DFT results

DFT (r2SCAN) run on Ho3PbN (holmium lead nitride) [Pm-3m], (310)-oriented surface finished: surface energy σ = 1.14 J/m2
r2SCAN, against HSE06's band edges run on TiSn7O16 (titanium tin oxide) [Immm], molybdenum incorporated on the tin sublattice (Mo_Sn) finished: donor level below the CBM = 0.55 eV, deepest defect level measured from the nearest band edge = 1.58 eV
DFT (r2SCAN) run on B2 AuY finished: crystal density = 10.30 g cm⁻³, formation energy with respect to competing phases = 41 meV atom⁻¹, cohesive energy = 4.69 eV/atom, density of states at the Fermi level = 0.51 per eV per atom
hybrid DFT (HSE06) run on YInSe3 (yttrium indium selenide) [R3m] finished: calculated lowest direct bandgap = 1.49 eV, calculated fundamental gap including spin–orbit effects = 1.34 eV
DFT (r2SCAN) run on MgPt5As (magnesium platinum arsenide) [P4/mmm] finished: rigidity modulus = 78 GPa, Young's modulus = 208 GPa
an optimally tuned hybrid (PBE-based, with a spin-orbit correction) run on Zn5Al2S8 (zinc aluminum sulfide) [I-4m2] finished: excess of the minimum direct energy gap over E_g as predicted by the optimally tuned hybrid = 0.00 eV
DFT (r2SCAN) run on MnIrO4 (manganese iridium oxide) [I4_1md], neutral oxygen-site vacancy (V_O) finished: M_tot(with vacancy) − M_tot(pristine) = 0.00 Bohr magnetons
DFT (r2SCAN) run on yttrium orthovanadate [Cmcm] finished: heat of formation = -3.20 eV/atom
DFT (r2SCAN) run on CaLa2SnO6 (calcium lanthanum tin oxide) [R-3] finished: volume = 14.5 Å³ per atom
DFT (r2SCAN) run on defect chalcopyrite CdAl2S4 [I-4] finished: energy gain upon hole self-trapping = 0.41 eV, energy of the self-trapped hole level above the valence band maximum = 1.33 eV
DFT (r2SCAN) run on V5Si3B [P63/mcm], (11-22) surface finished: surface energy σ = 2.71 J/m2
r2SCAN+rVV10 run on tetragonal spinel copper(II) chromite finished: maximum local moment m_max = 2.29 Bohr magnetons, J_s = 0.00 T, energy gain of the FM state over the most stable alternative spin configuration = -5 meV per magnetic atom; vs lab value: ordered moment = 2.61 μB (for Cr, the total of its ferrimagnetic and antiferromagnetic components, at 2 K, by neutron diffraction, on a powder), saturation moment per atom = 0.071 μB (tetragonally distorted normal spinel, approximate value)